Simulation summary

r2SCAN meta-GGA predicts that CdTe (cadmium telluride) has a volume of 35.3 A^3/atom. Measurements on it find a volume of 34.01 Å³/atom (diffraction). SevenNet-0+D3(BJ) (machine-learned potential) gives TaNbO5 (P1, No. 1) a volume of 13.2 A^3/atom.